Calculated properties

formula, symmetry, measured, method, remark, E_form [eV atom⁻¹]
Ba4InO, I41/a, -, TM, doubtful: it includes the strain energy of another functional's geometry, -0.96
Ag4Zn, C2/m, -, r2SCAN meta-GGA, -, -0.01
GeS2SeSnTe, P1, -, TM, doubtful: it includes the strain energy of another functional's geometry, -0.27
Sr2NiMoO6, Fm-3m, "Sr2NiMoO6 (I4/m): formation enthalpy = -2418 kJ/mol (powder, 298.15 K, drop solution calorimetry)", DFT (PBEsol), -, -2.32